Computed values

(11$\bar{2}$0)-oriented wurtzite GaP surface, d$_{slab}$ = 9.7 Å by MS2 => calculated lowest direct band-gap energy E$_{dir}$ 2.129 eV; vs experiment: GaP (P63mc): band gap = 2.19 eV (nanostructure, film, 10 K, photoluminescence excitation)